{"formula": "Ag2MnF5", "sg": "C2/c", "case": "Mg substituting for Ag, 1 in 8", "xc": "HSE06 hybrid DFT", "theoretical largest eigenvalue gap in the neighborhood of the Fermi level [eV]": 2.765, "theoretical energy gap between occupied and unoccupied states [eV]": 2.765, "total magnetization of the cell [μ_B]": 1, "maximum atom-resolved spin moment [μ_B]": 4.432}
{"formula": "orthorhombic InGa₅P₄As₂", "sg": "C222, No. 21", "case": "selenium-for-arsenic substitution, 1/4 substitution", "xc": "r2SCAN+D3(BJ)-ATM", "theoretical largest eigenvalue gap in the neighborhood of the Fermi level [eV]": 1.337, "theoretical energy gap between occupied and unoccupied states [eV]": 0.000}
{"formula": "orthorhombic ordered Cd₀.₅Zn₀.₅S", "sg": "Pmm2, No. 25", "case": "neutral zinc on the cadmium site (site 2 of 2), 24 atoms/cell", "xc": "PBEsol+D3(BJ)", "theoretical largest eigenvalue gap in the neighborhood of the Fermi level [eV]": 1.463, "theoretical energy gap between occupied and unoccupied states [eV]": 1.463}
{"formula": "FeSi-type RuSi", "xc": "HSE06 hybrid DFT", "theoretical largest eigenvalue gap in the neighborhood of the Fermi level [eV]": 0.777, "theoretical energy gap between occupied and unoccupied states [eV]": 0.777, "lab value": "band gap = 0.31 eV (activated resistivity)"}
{"formula": "monoclinic In₄Al₃P₂As₅", "sg": "Cm, No. 8", "xc": "r2SCAN meta-GGA", "theoretical largest eigenvalue gap in the neighborhood of the Fermi level [eV]": 0.952, "theoretical energy gap between occupied and unoccupied states [eV]": 0.952}
{"formula": "V4HfTiO10", "sg": "Amm2", "case": "neutral O vacancy (next to 2 Ti and 2 V), 48-atom cell", "xc": "HSE06 hybrid DFT", "theoretical largest eigenvalue gap in the neighborhood of the Fermi level [eV]": 1.755, "theoretical energy gap between occupied and unoccupied states [eV]": 1.755, "total magnetization of the cell [μ_B]": 24, "maximum atom-resolved spin moment [μ_B]": 1.643}
{"formula": "orthorhombic In₂GaAl₄P₇ (indium gallium aluminum phosphide)", "sg": "Imm2, No. 44", "xc": "r2SCAN meta-GGA", "theoretical largest eigenvalue gap in the neighborhood of the Fermi level [eV]": 1.641, "theoretical energy gap between occupied and unoccupied states [eV]": 1.641}
{"formula": "Cd5Zn3Se2Te6", "sg": "R3m", "case": "neutral Te vacancy (site 1 of 6), 48-atom cell", "xc": "r2SCAN meta-GGA", "theoretical largest eigenvalue gap in the neighborhood of the Fermi level [eV]": 0.661, "theoretical energy gap between occupied and unoccupied states [eV]": 0.661}
{"formula": "wurtzite-derived Mg₂PN₃", "case": "boron-for-phosphorus substitution, 1/6 substitution", "xc": "DD-RSH-CAM", "theoretical largest eigenvalue gap in the neighborhood of the Fermi level [eV]": 3.166, "theoretical energy gap between occupied and unoccupied states [eV]": 1.337, "total magnetization of the cell [μ_B]": 2, "maximum atom-resolved spin moment [μ_B]": 0.605, "lab value": "undoped Mg2PN3 (Cmc21): band gap = 5.3 eV (powder, N K-edge X-ray emission and absorption spectroscopy)"}
{"formula": "Ag3PSe4", "sg": "Pmn21", "xc": "HSE06 hybrid DFT", "theoretical largest eigenvalue gap in the neighborhood of the Fermi level [eV]": 1.389, "theoretical energy gap between occupied and unoccupied states [eV]": 1.389}
{"formula": "MgCdZn2Se4", "sg": "I-42m", "xc": "HSE06 hybrid DFT", "theoretical largest eigenvalue gap in the neighborhood of the Fermi level [eV]": 2.405, "theoretical energy gap between occupied and unoccupied states [eV]": 2.405}
{"formula": "chalcopyrite-type ZnSiP₂", "case": "lead-for-silicon substitution, dopant: Pb, 10%", "xc": "r2SCAN0", "theoretical largest eigenvalue gap in the neighborhood of the Fermi level [eV]": 2.855, "theoretical energy gap between occupied and unoccupied states [eV]": 2.855, "lab value": "undoped ZnSiP2 (chalcopyrite, I-42d): band gap = 2.17 eV"}